Computed values

Compound, Space group, Method, Result, experiment
V₆HgGe, Pm-3, DFT (PBEsol), lattice constant a 4.809 Å; volumetric mass density 8.644 g/cm³; ⟨dNN⟩ 2.390 Å; mean Hg–neighbor distance (12 nearest neighbors) 2.714 Å, -
KFeCl₃, Pnma, DFT (PBEsol), lattice constant a 8.583 Å; b 3.661 Å; unit cell dimension c 14.19 Å; volumetric mass density 2.998 g/cm³; ⟨dNN⟩ 2.549 Å; shortest interatomic distance d_min 2.359 Å, "a = 8.715, b = 3.845, c = 14.15 Å (diffraction, on the paper's own axes)"